{"formula": "monoclinic CoTeBr", "sg": "C2/m", "case": "2D slab, 1 layer", "xc": "DFT-LDA", "IP [eV]": 5.24}
{"formula": "tetragonal FrTl2Cl3", "sg": "I4/mmm", "case": "(100) face, 4.7 Å film", "xc": "DFT (PBEsol)", "EA [eV]": 1.78}
{"formula": "MgSiO3 post-perovskite", "sg": "Cmcm", "case": "Rh substituting for Mg, 1 in 12", "xc": "DFT (PBEsol)", "calculated energy separation between the highest filled and lowest empty states [eV]": 0.774}
{"formula": "orthorhombic Zn3SSeTe", "sg": "Imm2", "case": "(100) face, 8.1 Å film", "xc": "HSE06@PBE", "calculated Eg (direct) [eV]": 2.430}
{"formula": "orthorhombic WCrB", "sg": "Immm", "case": "(100) face, 9.1 Å film", "xc": "r2SCAN meta-GGA", "workfunction [eV]": 4.52}
{"formula": "trigonal Zr2O", "sg": "P-3m1", "case": "O-site C, 1 in 9", "xc": "r2SCAN+D3(BJ)-ATM", "substitutional energy [eV]": 3.39}
{"formula": "cubic VMnAl2", "sg": "F-43m", "case": "(110) face, 12.4 Å film", "xc": "HSE06 hybrid DFT", "remark": "doubtful", "maximum site-projected spin moment [Bohr magnetons]": 3.811}
{"formula": "monoclinic Mg3Zn4O7", "sg": "C2", "case": "neutral native O interstitial, 28-atom cell, from the pure elements", "xc": "MACE-MPA-0+D3(BJ) (machine-learned potential)", "E_form [eV]": 1.34}
{"formula": "tetragonal CsCuO", "sg": "I4/mmm", "xc": "HSE06 hybrid DFT", "ΔHf [eV atom⁻¹]": -0.98}
{"formula": "tetragonal BaFeCoP2", "sg": "I-4m2", "xc": "HSE12s", "DOS near EF (about ±0.2 eV) [states/eV per atom]": 0.262}
{"formula": "wolframite-type MgWO4", "sg": "P2/c", "case": "S substituting for O (next to 1 W), 1 in 16", "xc": "HISS", "calculated largest energy gap near the Fermi level [eV]": 4.029, "calculated energy separation between the highest filled and lowest empty states [eV]": 4.029, "experiment": "undoped MgWO4 (wolframite, monoclinic, P2/c): band gap = 4.06 eV"}
{"formula": "Y6As5S", "sg": "C2/m", "case": "Sc substituting for Y (site 2 of 2), 1 in 18", "xc": "r2SCAN meta-GGA", "substitutional energy [eV]": 0.64}
{"formula": "MoO2 (molybdenum dioxide)", "case": "(110)-cut slab, about 10 Å thick, with S for the outermost O", "xc": "r2SCAN meta-GGA", "DOS near EF (about ±0.2 eV) [states/eV per atom]": 0.491}
{"formula": "cubic CrPt7", "sg": "Fm-3m", "xc": "DFT (PBEsol)", "ΔHf [eV atom⁻¹]": -0.10}
{"formula": "V3AgS6", "sg": "R-3", "case": "(11-20) surface, 8.2 Å film", "xc": "HSE06 hybrid DFT", "remark": "doubtful: it includes the strain energy of another functional's geometry", "surface formation energy [J m⁻²]": 0.05}
{"formula": "Pt2Cu3", "sg": "P42/m", "xc": "HSE06 hybrid DFT", "calculated band gap Eg [eV]": 0.00}